HSE run on Rh2Si3Te3 (R-3) finished: theoretical direct band gap = 1.17 eV
HSE run on Hf2O5Sr (Amm2) finished: theoretical direct band gap = 5.65 eV
HSE run on B6O13Zn4 (I-43m) finished: theoretical direct band gap = 5.64 eV; vs expt.: band gap 5.82 eV (powder, absorption spectroscopy)
HSE run on FO12Y3Zr4 (R3) finished: theoretical direct band gap = 6.10 eV, theoretical band gap with SOC = 5.92 eV, density ρ = 5.76 g/cm3, energy above the lowest-energy combination of other phases = 11 meV atom⁻¹
HSE run on Be2Na3P3Zn (P-62m) finished: theoretical direct band gap = 1.37 eV
GGA-PBEsol run on CaNb2O4 (Cmm2) finished: theoretical direct band gap = 1.67 eV
HSE run on Ba2LaTaO6 (P21/c) finished: theoretical direct band gap = 5.21 eV, theoretical band gap with SOC = 5.10 eV, density ρ = 7.12 g/cm3, energy above the lowest-energy combination of other phases = -14 meV atom⁻¹
HSE run on ordered CuAlTe1.5Se0.5 (C2) finished: theoretical direct band gap = 2.06 eV, density ρ = 5.10 g/cm3, energy above the lowest-energy combination of other phases = 13 meV atom⁻¹
HSE run on TiAs2O5 (P21) finished: theoretical direct band gap = 4.81 eV, density ρ = 2.71 g/cm3
HSE run on Bi3Li2RbS3Te3 (C2/m) finished: theoretical direct band gap = 1.96 eV, theoretical band gap with SOC = 1.07 eV
r²SCAN run on Na2W2O7 (P21/c) finished: theoretical direct band gap = 3.36 eV
HSE run on MgGe2Si6Se2 (P-3m1) finished: theoretical direct band gap = 1.62 eV
HSE run on ordered LiCaSb0.75As0.25 (P-62m) finished: theoretical direct band gap = 1.71 eV, theoretical band gap with SOC = 1.58 eV
HSE run on Br6Mg2Ru (P-31m) finished: theoretical direct band gap = 3.37 eV, theoretical band gap with SOC = 3.33 eV
HSE run on Cl3Tl (Pnnm) finished: theoretical direct band gap = 2.46 eV, theoretical band gap with SOC = 2.44 eV
HSE06+D3 run on BrO9Pb2Sb3 (P-3) finished: theoretical direct band gap = 3.16 eV, theoretical band gap with SOC = 2.67 eV, density ρ = 6.65 g/cm3, energy above the lowest-energy combination of other phases = 28 meV atom⁻¹
HSE run on ordered Hg0.5Cd0.5Te (I-42m) finished: theoretical direct band gap = 1.70 eV
HSE06+D3 run on In2SSn (I-42d) finished: theoretical direct band gap = 0.45 eV, theoretical band gap with SOC = 0.36 eV, density ρ = 5.33 g/cm3, energy above the lowest-energy combination of other phases = 118 meV atom⁻¹
r²SCAN run on AsCsF6 (R-3) finished: theoretical direct band gap = 6.63 eV
HSE run on CdZnF4 (I41/a) finished: theoretical direct band gap = 5.98 eV, theoretical band gap with SOC = 5.87 eV
r2SCAN+rVV10 run on Ca2C3 (C2/m) finished: theoretical direct band gap = 1.47 eV
HSE run on ordered GeTe0.5Se0.5 (P2/m) finished: theoretical direct band gap = 0.57 eV, theoretical band gap with SOC = 0.33 eV
HSE run on Nb2Se3S3 (P-1) finished: theoretical direct band gap = 0.91 eV, theoretical band gap with SOC = 0.72 eV
HSE run on In2Se5 (P212121) finished: theoretical direct band gap = 1.91 eV
HSE run on Al2OTe2 (P-3m1) finished: theoretical direct band gap = 3.70 eV, theoretical band gap with SOC = 3.07 eV
HSEsol run on Br24Li6Sn8Tl (C2) finished: theoretical direct band gap = 1.81 eV, theoretical band gap with SOC = 1.79 eV, density ρ = 4.18 g/cm3, energy above the lowest-energy combination of other phases = 51 meV atom⁻¹
HSE06+D3 run on ordered MgTe0.2Se0.8 (R3m) finished: theoretical direct band gap = 2.30 eV, theoretical band gap with SOC = 1.63 eV, density ρ = 4.59 g/cm3, energy above the lowest-energy combination of other phases = 29 meV atom⁻¹
HSE run on Dy5Ga3O12 (Ia-3d) (remark: 4f levels left out) finished: theoretical direct band gap = 4.95 eV
r2SCANh run on CaCu2GeS4 (I-42m) finished: theoretical direct band gap = 2.45 eV, theoretical band gap with SOC = 2.35 eV, density ρ = 3.74 g/cm3, energy above the lowest-energy combination of other phases = 48 meV atom⁻¹
HSE run on MgN4SiZnZr (Pc) finished: theoretical direct band gap = 4.82 eV
HSE run on parakeldyshite (Na2ZrSi2O7) (P-1) finished: theoretical direct band gap = 6.51 eV
HSE run on RhAsSe (Pca21) finished: theoretical direct band gap = 1.47 eV, theoretical band gap with SOC = 1.21 eV